Simulation summary

Q: What does MACE-MPA-0 (machine-learned potential) give for NbIr2Fe in Cmcm?
A: The volume is 14.4 Å³/atom.

Q: What does r2SCAN give for NbZn₂Al in P4/mmm, No. 123?
A: The bulk modulus K is 136 GPa.

Q: What does r2SCAN give for NaCaSbCl₆ in P312, No. 149?
A: The electron effective mass m* is 1.23 m_0.

Task: estimate the r2SCAN result for BeAg₂VSe₄ in I4̄, No. 82.
Answer: density ρ 5.388 g/cc, average nearest-neighbor distance ⟨d_NN⟩ 2.351 Å, unit-cell parameter a 5.826 Å, c lattice constant 10.74 Å and average of the 4 shortest interatomic distances from the V site 2.361 Å

Q: What does PET-OMat-S (machine-learned potential) give for CdGaSbSe in R3m, No. 160?
A: The second-order elastic constant C44 is 17.84 GPa, the VRH Poisson's ratio is 0.295, the polycrystalline P-wave velocity is 3.617 km/s, the aggregate shear-wave velocity V_S is 1.951 km/s and the Θ_D (elastic) is 208.6 K.

Task: estimate the TPSSh result for Hf₄ZrS₆Se₄ in P3m1, No. 156.
Answer: calculated band gap 1.15 eV

Q: What does HSE06 give for BaCaTaNbO₆ in F4̄3m, No. 216?
A: The calculated band gap is 0.00 eV.

Task: estimate the HSE12 result for Cu₂GeSe₃ in Cm, No. 8 (in the Cu₂GeS₃ lattice).
Answer: electronic density of states near the Fermi level (within about 0.4 eV) 0.163 states/eV per atom

Q: What does PBEsol+DMFT give for MnFe3B4 in C2/c?
A: The long-time d-shell moment in the paramagnet (maximum over sites) is 1.468 μ_B and the max. d-shell μ_inst is 2.319 μ_B.

Q: What does vdW-DF-cx give for AgNi₂IO₆ in R3, No. 146 (ε_biax = +2% in the (0001) plane) (remark: not the ground state)?
A: The magnetic moment is 0.40 Bohr magnetons per atom.

Q: What does HSE06+BSE give for double perovskite Sr₂YTaO₆ (pressurized to 4 GPa)?
A: The binding energy E_b of the lowest-energy direct exciton is 0.745 eV, the energy of the first bright exciton is 5.029 eV and the BSE refractive index at 589 nm is 2.113.

Q: What does r2SCAN give for GaAlN₂ in P3m1, No. 156 (ordered P3m1 structure with 50% unlike-atom pairs)?
A: The energy per atom referenced to the P3m1-ordered phase with 25% unlike pairs is 0.852 meV per atom.

When Li3N (P6/mmm) is measured, the volume is 11.36 Å³/atom (diffraction).
Task: estimate the HSE06 result for Li₃N in Cmcm, No. 63.
Answer: volume 8.3 Å³/atom

Task: estimate the PBEsol result for GaSc2N3 in Cmcm (Cmcm order with 67% unlike pairs).
Answer: total-energy difference E − E(ordered Amm2) 0.519 meV per atom

Q: What does LDA give for C₁₄H₄S₁₂ in P1̄, No. 2 ((010) biaxial strain, ε_∥ = +2.4%, ε_⊥ = 0)?
A: The electron effective mass m* is 2.52 m_0.

Task: estimate the PBEsol result for CuPb₅ in P4/mmm, No. 123.
Answer: electronic density of states near the Fermi level (within about 0.2 eV) 0.430 states/eV per atom